Simulation summary

Formula & Space group & Method & Remark & Result & experiment \\
\hline
CrB (chromium monoboride) & Cmcm & HSE06 & - & unit cell dimension a 2.901 Å; unit-cell parameter b 7.860 Å; c-axis lattice parameter 2.933 Å & a = 2.96, b = 7.81, c = 2.94 Å (diffraction, on the paper's own axes) \\
SmBiW2O9 & Pnma & rev-vdW-DF2 & 4f levels left out & calculated minimum direct band gap 3.12 eV & - \\